Computed values

compound & space group & theory & remark & formation energy from the elements [eV/atom] & expt. \\
\hline
Li8I7Cl & Fm-3m & PBEsol & - & -1.43 & - \\
Ag2HgI4 & P-42m & PBEsol & - & -0.42 & - \\
Rb2PtSi2 & P-3m1 & r2SCAN & - & -0.09 & - \\
tantalum vanadium carbide TaVC₂ & P3̄m1 & r2SCAN & - & -0.33 & - \\
HfTiGe2Si2 & F222 & PBE & - & -0.44 & - \\
SnGeSSe & R3m & RPBE & - & -0.32 & - \\
AsAlNP & Pmm2 & rSCAN & - & -0.17 & - \\
ruthenium aluminum silicide Ru₄Al₃Si & Im3̄m & r2SCAN & doubtful: it includes the strain energy of another functional's geometry & -0.75 & - \\
tantalum nitride & P6₃mc & PBEsol & - & -0.88 & TaN (phase not stated): formation enthalpy = -243.3 kJ/mol (298 K) \\
ε-zirconium dihydride & I4/mmm & PBEsol & - & -0.67 & formation enthalpy = -40.4 kcal/mol (single crystal, 298.15 K) \\
rhombohedral sodium azide & - & PBEsol+D3(BJ) & doubtful: it includes the strain energy of another functional's geometry & -0.31 & formation enthalpy = 21.71 kJ/mol, or 0.05626 eV/atom (298.15 K, evaluated thermochemical data) \\
hafnium platinum silicide HfPtSi & F4̄3m & revTPSS & - & -0.97 & - \\
LiPGeO₄ & I4̄ & PBEsol & - & -1.96 & - \\
Ta2VMoC2 & P3m1 & MACE-MPA-0 (machine-learned potential) & - & -0.46 & - \\
Au-Sn compound AuSn₃ & Pm3̄m & r2SCAN & - & 0.18 & - \\
hafnium titanium carbide Hf₃TiC₄ & Pm3̄m & PBEsol & - & -0.96 & - \\
hexagonal nickel(II) sulfide & - & MACE-MPA-0 (machine-learned potential) & - & -0.27 & formation enthalpy = -92.8 kJ/mol (NiAs type, 298 K) \\
hafnium zirconium titanium nitride HfZrTi₂N₄ & P4/mmm & PBE & doubtful: it includes the strain energy of another functional's geometry & -1.68 & - \\
potassium dichloroiodate & R3̄m & r2SCAN & - & -1.25 & - \\
Al₂InAsSb₂ & I4̄m2 & AM05 & doubtful: it includes the strain energy of another functional's geometry & -0.16 & - \\
B₂NP & I4̄2d & vdW-DF-C09 & doubtful: it includes the strain energy of another functional's geometry & -0.67 & - \\
L12 LuPt3 & Pm-3m & optB88-vdW & - & -1.09 & - \\
B19 IrMo & Pmma & PBE & - & -0.34 & - \\
lithium barium arsenide LiBaAs & P6̄m2 & LDA & - & -0.98 & - \\
Nb-Ir compound NbIr₃ & Pm3̄m & PBEsol & - & -0.62 & - \\
calcium chromium sulfide CaCrS₄ & I4₁/amd & LDA & doubtful: it includes the strain energy of another functional's geometry & -1.01 & - \\
B11 AuTi & P4/nmm & r2SCAN & - & -0.48 & - \\
Zr2TaC2N & P-3m1 & r2SCAN & doubtful: it includes the strain energy of another functional's geometry & -1.32 & - \\
WVN & R3m & PBE & - & -0.46 & - \\
antiperovskite AlLa₃N & Pm3̄m & LDA+SOC & doubtful: it includes the strain energy of another functional's geometry & -0.87 & - \\
AuIn2Sn & P-6m2 & vdW-DF-cx & - & -0.05 & - \\
NbMoRhAl & P4mm & r2SCAN+SOC & doubtful: it includes the strain energy of another functional's geometry & -0.39 & - \\